PET-OMAD-S (machine-learned potential) run on α-scandium finished: single-crystal elastic constant C44 = 25.98 GPa, ν_VRH = 0.278, aggregate compressional wave velocity VP = 5.096 km s⁻¹, isotropic aggregate VS = 2.826 km s⁻¹, θD from elastic constants = 326.6 K [measured: C44 = 27.2 GPa (α, close-packed hexagonal, single crystal, 300 K), Poisson's ratio = 0.279 (α), longitudinal speed of sound = 5.57 km/s (polycrystal, transducer transit time), transverse speed of sound = 3.07 km/s, Debye temperature = 359 K (hex, low-temperature value)]
PBEsol run on tetragonal PtAg in P4/mmm, lattice fixed to that of PtZn finished: single-crystal elastic constant C44 = 180.8 GPa, ħω_p (directional average) = 7.341 eV, unscreened plasma energy in the basal plane = 7.349 eV, unscreened plasma frequency along c = 7.326 eV, orientation-averaged ρλ product = 7.165 10⁻¹⁶ Ω m², product of resistivity and electron mean free path in the ab plane = 6.765 10⁻¹⁶ Ω m²
PBEsol run on rock-salt titanium monoboride in Fm-3m finished: single-crystal elastic constant C44 = 43.95 GPa, ν_VRH = 0.303, aggregate compressional wave velocity VP = 8.292 km s⁻¹, isotropic aggregate VS = 4.411 km s⁻¹, θD from elastic constants = 653.5 K [measured: TiB (Pnma): Debye temperature = 662 K (calorimetric, traces of TiB2, low-temperature specific heat)]
LDA run on fluorite-type lanthanum dihydride finished: single-crystal elastic constant C44 = 47.78 GPa, ν_VRH = 0.298, aggregate compressional wave velocity VP = 4.569 km s⁻¹, isotropic aggregate VS = 2.453 km s⁻¹, θD from elastic constants = 335.7 K [measured: Debye temperature = 243 K]